{"compound": "monoclinic Fr6H2BrCl3", "space_group": "Cm, monoclinic", "method": "PET-MAD-S 1.6+D3(BJ) (machine-learned potential)", "volume [Å3/atom]": 39}
{"compound": "monoclinic Pt5Ga", "space_group": "P2/m, monoclinic", "method": "r²SCAN", "volume [Å3/atom]": 15}
{"compound": "orthorhombic ordered Cd0.8Hg0.2S0.8Te0.2", "space_group": "Imm2, orthorhombic", "system": "-1% biaxial strain in the (001) plane", "method": "PET-OMat-S (machine-learned potential)", "volume [Å3/atom]": 28}
{"compound": "B19 TiNi", "space_group": "Pmma", "method": "PBEsol", "remark": "doubtful: it relaxed to a cell whose proportions differ from the given one's by over 8%", "volume [Å3/atom]": 13, "experimental value": "TiNi (P21/m): volume = 13.68 Å³/atom (diffraction)"}
{"compound": "orthorhombic In2AlBAs4", "space_group": "Amm2, orthorhombic", "system": "at 2 GPa", "method": "PET-OMAD-S (machine-learned potential)", "volume [Å3/atom]": 22}
{"compound": "rhombohedral AlRhF6", "space_group": "R-3, rhombohedral", "method": "PET-MAD-S 1.6+D3(BJ) (machine-learned potential)", "volume [Å3/atom]": 11}
{"compound": "orthorhombic Na3AlP2", "space_group": "Ibam, orthorhombic", "method": "vdW-DF-C09", "volume [Å3/atom]": 22, "experimental value": "volume = 22.63 Å³/atom (diffraction)"}
{"compound": "rhombohedral bismuth", "system": "+1.5% uniaxial strain along [1-100]", "method": "r²SCAN+rVV10", "volume [Å3/atom]": 36, "experimental value": "unstrained Bi (R-3m): volume = 34.99 Å³/atom (4 K, diffraction)"}
{"compound": "tetragonal NiRhPt4Al6", "space_group": "I4/mmm, tetragonal", "method": "r²SCAN", "volume [Å3/atom]": 14}
{"compound": "rhombohedral ordered CdSe0.8Te0.2", "space_group": "R3m, rhombohedral", "method": "SevenNet-0 (machine-learned potential)", "volume [Å3/atom]": 31}
{"compound": "rhombohedral ordered ScSe0.5S0.5", "space_group": "R3m, rhombohedral", "method": "MS-PBEl", "volume [Å3/atom]": 19}
{"compound": "hexagonal ordered ScTe0.5S0.5", "space_group": "P63/mmc, hexagonal", "method": "MACE-MPA-0 (machine-learned potential)", "volume [Å3/atom]": 21}
{"compound": "MAX-phase V2CGe", "system": "at 6 GPa", "method": "r²SCAN", "volume [Å3/atom]": 11}
{"compound": "trigonal PtSeTe", "space_group": "P-3m1, trigonal", "method": "BEEF-vdW", "volume [Å3/atom]": 24}
{"compound": "8H-ZnS", "space_group": "P63mc", "system": "-3.6% biaxial strain in the (10-10) plane", "method": "MACE-MPA-0 (machine-learned potential)", "volume [Å3/atom]": 19, "experimental value": "unstrained ZnS (8-layer polytype, P63mc): volume = 19.71 Å³/atom (diffraction)"}
{"compound": "ZrSe", "space_group": "Cmcm", "method": "SevenNet-l3i5 (machine-learned potential)", "volume [Å3/atom]": 20}
{"compound": "trigonal ordered In0.25Ga0.75P0.5Sb0.5", "space_group": "P3m1, trigonal", "system": "+1.5% biaxial strain in the (0001) plane", "method": "PET-OMat-S (machine-learned potential)", "volume [Å3/atom]": 27}
{"compound": "rhombohedral Sc2ZnSnO6", "space_group": "R3, rhombohedral", "method": "r²SCAN", "volume [Å3/atom]": 12}
{"compound": "tetragonal Na2CdO2", "space_group": "I4/mmm, tetragonal", "method": "r²SCAN+rVV10", "volume [Å3/atom]": 15}
{"compound": "tetragonal Ga4Al2P3As3", "space_group": "P-4m2, tetragonal", "method": "GFN1-xTB (tight binding)", "volume [Å3/atom]": 23}
{"compound": "CaSO4", "space_group": "I41/amd", "method": "LDA", "volume [Å3/atom]": 12, "experimental value": "CaSO4 (Cmcm): volume = 12.73 Å³/atom (diffraction)"}
{"compound": "orthorhombic BaHN", "space_group": "Cmcm, orthorhombic", "method": "r²SCAN", "volume [Å3/atom]": 18}
{"compound": "BaSr3Co2Pd2N2", "space_group": "Fmmm", "method": "HSE06", "volume [Å3/atom]": 21}
{"compound": "rhombohedral copper indium sulfide", "space_group": "R3m, rhombohedral", "method": "PET-OMAD-S (machine-learned potential)", "volume [Å3/atom]": 21, "experimental value": "CuInS2 (I-42d): volume = 21.04 Å³/atom (diffraction)"}
{"compound": "tetragonal YScIn2N4", "space_group": "P4mm, tetragonal", "system": "+2% biaxial strain in the (001) plane", "method": "vdW-DF3-opt1", "volume [Å3/atom]": 13}
{"compound": "In2AlP2As", "space_group": "I-4m2", "system": "at 3 GPa", "method": "PBEsol", "volume [Å3/atom]": 23}
{"compound": "monoclinic Pt2AuCu2", "space_group": "C2/m, monoclinic", "method": "PBEsol", "volume [Å3/atom]": 14}
{"compound": "2H-WSe2", "space_group": "P63/mmc", "system": "at 1.5 GPa", "method": "PET-OMat-S+D3(BJ) (machine-learned potential)", "volume [Å3/atom]": 19, "experimental value": "WSe2 (P63/mmc) at ambient pressure: volume = 20.15 Å³/atom (diffraction)"}
{"compound": "orthorhombic silicon dioxide", "space_group": "Ibam, orthorhombic", "system": "-1.2% biaxial strain in the (010) plane", "method": "rigid-ion Morse (force field)", "volume [Å3/atom]": 12, "experimental value": "unstrained SiO2 (P3221): volume = 12.58 Å³/atom (298 K, diffraction)"}
{"compound": "cubic In6Al2O", "space_group": "Fm-3m, cubic", "method": "SevenNet-0 (machine-learned potential)", "volume [Å3/atom]": 23}
{"compound": "cubic Ru3Pt", "space_group": "Pm-3m, cubic", "method": "LDA", "volume [Å3/atom]": 13}
{"compound": "TiNbCo4Al2", "space_group": "Pmm2", "method": "GAM", "volume [Å3/atom]": 13}